LiZrCoSi (space group F-43m), keeping the LiZrIrSi lattice by r²SCAN => magnetic moment 0.00 μB/atom
WHfTe4 (space group Cm) by SevenNet-0 (machine-learned potential) (remark: doubtful: it includes the strain energy of another functional's geometry) => formation energy -0.43 eV/atom
MgTeMoO6 (space group P21212), under biaxial strain of +3% in the (001) plane by HSE06+BSE => binding energy of the lowest direct exciton 0.879 eV, energy of the lowest bright exciton 3.543 eV, refractive index at 589 nm with excitons 2.305
MoMnCo6 (space group P-6m2) by r2SCAN+rVV10 (remark: doubtful) => magnetic moment 1.25 μB/atom
Ba3RuO6 (space group C2/m) by DFT-LDA (remark: doubtful: it includes the strain energy of another functional's geometry) => formation energy -2.52 eV/atom
PbMn2F6 (space group P-31m), (11-20)-layered antiferromagnetic order by LAK => magnetic moment 0.00 μB/atom
SrSnTi2O6 (space group R3), at 4 GPa by SevenNet-l3i5 (machine-learned potential) => volume 13.7 Å³/atom
HfTaW2Ge2 (space group P4mm) by PET-OMAD-S (machine-learned potential) (remark: without LO-TO splitting) => highest zone-center phonon 249 cm-1
Pt5ZnP (space group P4/mmm) by r²SCAN => lattice constant a 3.891 Å, lattice constant c 6.949 Å, density 16.92 g/cm³, mean distance to the nearest neighbour 2.521 Å, shortest distance from Pt to its first shell of neighbours 2.429 Å, longest distance from Pt to its first shell of neighbours 2.805 Å
bcc Sn (space group Im-3m), at 1.5 GPa by mBEEF => volume 25.2 Å³/atom [observed: Sn (I41/amd) at ambient pressure: volume = 27.05 Å³/atom (diffraction)]
PbRuO3 (space group P21/m), at 8 GPa by DFT-LDA (remark: doubtful) => electron effective mass 2.18 m_e
W2Ru5Al (space group Amm2), keeping the W2Ru5Co lattice by PET-OMat-S (machine-learned potential) => shear modulus (Hill average) 98.40 GPa, Young's modulus (Hill average) 267.3 GPa, Poisson's ratio (Hill average) 0.358, longitudinal speed of sound in a polycrystal 5.751 km/s, transverse speed of sound in a polycrystal 2.703 km/s, elastic Debye temperature 377.0 K
WTiCrC3 (space group P-6m2), P-6m2 ordering, 14% unlike pairs by HSE (remark: doubtful: it includes the strain energy of another functional's geometry) => energy relative to the P3m1 order -3.924 meV/atom
W5Mo (space group P4/mmm) by GGA-PBEsol => density of states within about 0.2 eV of the Fermi level 0.496 states/eV per atom
Mn3CoPt4 (space group C2/m) by PET-OMat-S (machine-learned potential) (remark: not the ground state) => lowest optical phonon at the zone centre (negative if imaginary) 80.68 cm⁻¹
Mn3WO6 (space group R-3) by HSE (remark: not the ground state) => onset of strong absorption (10 per μm) 2.724 eV, reflectance at 589 nm 18.88 %, refractive index at 589 nm 2.537, extinction coefficient at 589 nm 0.000, refractive index at 193 nm 2.402, extinction coefficient at 193 nm 0.971
C9Fe3O9Te2 (space group P-1) by DFT-LDA (remark: doubtful) => hole mass (harmonic mean over directions) 3.974 m_e
Cd3Sn2Se3TeS (space group Cm) by GGA-PBEsol => formation energy -0.38 eV/atom
Hf3Ta4TiSi4 (space group Amm2) by HSE => volume 16.8 Å³/atom
CoCu4Al7 (space group Cmm2) by MACE-MPA-0 (machine-learned potential) => volume 14.2 Å³/atom
Hf2Sn3S4Se6 (space group P3m1), under biaxial strain of +1.5% in the (0001) plane by r2SCAN+rVV10 => hole mass (harmonic mean over directions) 0.309 m_e
TaNiGa (space group Cmcm) by vdW-DF3-opt1 => density of states within about 0.2 eV of the Fermi level 0.436 states/eV per atom, energy relative to the F-43m structure 63.18 meV/atom
TaCo4Al5 (space group P4/mmm) by r2SCAN+SOC => density of states within about 0.2 eV of the Fermi level 0.404 states/eV per atom
α-diplatinum silicide, under biaxial strain of +3.6% in the (100) plane by r²SCAN => calculated band gap 0.00 eV